DFT results

orthorhombic LiLaVAs₂ (Pmmm, no. 47), (100) plane strained biaxially by +1.2%; rSCAN; calculated bandgap energy: 0.00 eV
3R-AgInO₂; AM05; calculated bandgap energy: 0.31 eV; vs experiment: band gap = 1.9 eV (α, delafossite)
orthorhombic WMo₄ (Fmmm, no. 69); DFT (PBEsol); calculated bandgap energy: 0.00 eV
3R-MoSSe (R3m), -3% biaxial strain in the (0001) plane; PBE+D3(BJ); calculated bandgap energy: 0.78 eV; vs experiment: MoSSe (Janus 1H monolayer, P3m1): optical gap = 1.75 eV (monolayer, 77 K, photoluminescence)
orthorhombic In₂Al₂AsSb₃ (Pmm2, no. 25), (100) plane strained biaxially by -0.8%; DFT (PBEsol); calculated bandgap energy: 0.42 eV
monoclinic Zr₂NiP (P2₁/m, no. 11), (001) plane strained biaxially by +2.4%; r2SCAN meta-GGA; calculated bandgap energy: 0.00 eV
TiTaRu2 (Fm-3m), at 3 GPa; DFT (PBE); calculated bandgap energy: 0.00 eV
GaSe, sheet; HSE06 hybrid DFT; calculated bandgap energy: 2.58 eV